DFT results

With r2SCAN+rVV10, we obtain for realgar (As<sub>4</sub>S<sub>4</sub>) a bulk modulus of 14 GPa. As measured, it has a bulk modulus of 10.5 GPa (single crystal, hydrostatic single-crystal X-ray diffraction to 5.4 GPa).
Calculations on LaHBrF in R-3m with an estimate of Ce³⁺'s light (r2SCAN+U ΔSCF and a learned potential's force constants, scaled to measurement) yield an estimated energy of Ce³⁺'s 5d-4f emission of 3.59 eV.
With r2SCAN with the RPA's correction, we obtain for neutral v<sub>O</sub> in orthorhombic PbTcO<sub>3</sub> in Imma, orthorhombic an energy of a vacancy of O with the RPA's correction of 4.37 eV.
With DFT (r2SCAN), we obtain for trigonal SrMg<sub>2</sub>As<sub>2</sub> in P-3m1, trigonal a bulk modulus of 52 GPa.
With DFT (r2SCAN), we obtain for Ni<sub>i</sub> in orthorhombic Sc<sub>4</sub>ZrN<sub>5</sub> in Immm, orthorhombic a binding energy of one added Ni atom of -5.29 eV, a volume that one added Ni atom takes up of 15.2 Å³ and a change of the cell's net moment with one Ni atom added of 0.00 μB.
With the study of a defect (r2SCAN, against HSE06's band edges), we obtain for Li on Cd's site in Cd2ZnS3 in Imm2 a defect's formation energy in mid-gap, under the growth that favours it of 0.23 eV.
With DFT (r2SCAN), we obtain for neutral v<sub>Ba</sub> in hexagonal BaAg<sub>5</sub> in P6/mmm, hexagonal (Ba-rich conditions) a defect formation energy of 2.24 eV.
With DFT (r2SCAN), we obtain for the (112) surface of NbPd6Al in P4/mmm a surface energy of 1.72 J/m2.
Calculations on neutral v<sub>Zn</sub> in orthorhombic Li<sub>2</sub>Zn<sub>2</sub>Mo<sub>3</sub>O<sub>12</sub> in Pnma, orthorhombic (Zn-rich conditions) with r2SCAN+U yield a defect formation energy of 6.87 eV.
With r2SCAN+rVV10, we obtain for monoclinic CoMoC<sub>2</sub>O<sub>4</sub>N<sub>2</sub>H<sub>8</sub> in P2<sub>1</sub>/c, monoclinic a barrier to sliding of 7.67 meV/Å² and a barrier to sliding, at the harder gap if there are two of 7.67 meV/Å².
Calculations on the (0001) facet of rhombohedral Sb<sub>4</sub>As<sub>3</sub> in R-3m, rhombohedral with r2SCAN+rVV10 yield a work function of 4.76 eV.
Calculations on rhombohedral VSi in R-3m, rhombohedral with DFT (r2SCAN) yield a density of 4.48 g/cm³, a cohesive energy of 4.67 eV/atom and a states at Fermi level of 0.572 per eV per atom.
Calculations on the (001) surface of SrZn in Pnma with DFT (r2SCAN) yield a work function of 2.70 eV.
Calculations on orthorhombic Na<sub>2</sub>ZnSi<sub>2</sub>O<sub>6</sub> in Fdd2, orthorhombic with DD-r2SCANH with spin-orbit coupling yield an excess of the least direct gap over the band gap by DD-r2SCANH of 0.03 eV.
With G0W0 with spin-orbit coupling, we obtain for tetragonal AgIn<sub>2</sub>AsS<sub>2</sub> in I-4m2, tetragonal a calculated band gap of 0.67 eV.
With the study of adsorption in HSE06+D4 (starting from r2SCAN+rVV10's structures), we obtain for the (010) facet of beta-LiAsSe<sub>2</sub> (remark: at this coverage) an adsorption energy of H by HSE06+D4 of 1.00 eV.
Calculations on the (130) facet of orthorhombic Cr<sub>3</sub>GeC in Cmcm, orthorhombic with DFT (r2SCAN) yield a work function of 4.62 eV.
Calculations on neutral v<sub>La</sub> in hexagonal LaPdHg in P-62m, hexagonal (La-rich conditions) with DFT (r2SCAN) yield a defect formation energy of 3.09 eV.
With DFT (r2SCAN), we obtain for tetragonal Nb<sub>5</sub>Ga<sub>3</sub> in I4/mcm, tetragonal a shear modulus of 85 GPa and a Young's modulus of 220 GPa.
Calculations on the (001) facet of tetragonal Y<sub>7</sub>V<sub>8</sub>SbO<sub>32</sub> in I-4, tetragonal with DFT (r2SCAN) yield a surface energy of 0.70 J/m2.
Calculations on majindeite (Mg<sub>2</sub>Mo<sub>3</sub>O<sub>8</sub>) with hybrid DFT (HSE06) yield a calculated least direct gap of 3.04 eV and a density of 5.46 g/cm³.
Calculations on orthorhombic NbMo<sub>2</sub>Tc in Pmmm, orthorhombic (without spin polarization) with DFT (r2SCAN) yield a volume of 15.8 Å³/atom.
Calculations on inverse trirutile Cr2WO6 in P42/mnm (start: r²SCAN) with G0W0 from r2SCAN yield a band gap by G0W0 from r2SCAN of 2.03 eV, a least direct gap within one spin by G0W0 from r2SCAN of 2.24 eV, a splitting of the conduction edge between the spins by G0W0 from r2SCAN of 0.00 eV and a splitting of the valence edge between the spins by G0W0 from r2SCAN of 0.00 eV.
With DFT (r2SCAN), we obtain for the (010) facet of epsilon-Cu<sub>3</sub>Sb in Pmmn, orthorhombic a surface energy of 0.43 J/m2.
With BEEF-vdW, on RPBE's structures, we obtain for the (001) facet of orthorhombic CrNi<sub>2</sub>B<sub>4</sub> in Immm, orthorhombic an adsorption energy of H by BEEF-vdW of -0.01 eV.
With DFT (r2SCAN), we obtain for neutral v<sub>N</sub> in rhombohedral Y<sub>2</sub>NS in R-3m, rhombohedral a change of the net moment by a vacancy of 0.00 μB.
Calculations on tetragonal RuIn<sub>3</sub> in P4<sub>2</sub>/mnm, tetragonal with DFT (r2SCAN) yield a volume of 22.5 Å³/atom.
Calculations on tetragonal Zr<sub>2</sub>Ag in I4/mmm, tetragonal with r2SCAN+rVV10 yield a shear modulus of 43 GPa and a Young's modulus of 114 GPa.
Calculations on orthorhombic Y<sub>6</sub>In<sub>3</sub>O in Cmc2<sub>1</sub>, orthorhombic with DFT (r2SCAN) yield a density of 5.43 g/cm³, an energy above competing phases of 105 meV/atom, a cohesive energy of 4.46 eV/atom and a states at Fermi level of 0.51 per eV per atom.
With DFT (r2SCAN), we obtain for tetragonal PbHf<sub>24</sub>Si<sub>7</sub>O<sub>64</sub> in P-42m, tetragonal a volume of 10.7 Å³/atom.
With DFT (r2SCAN), we obtain for the (11-24) facet of hexagonal AcPdSi in P6<sub>3</sub>/mmc, hexagonal a surface energy of 1.08 J/m2.
Calculations on trigonal SrIn<sub>2</sub>Sn<sub>2</sub> in P-3m1, trigonal with DFT (r2SCAN) yield a net moment of 0.00 μB/atom.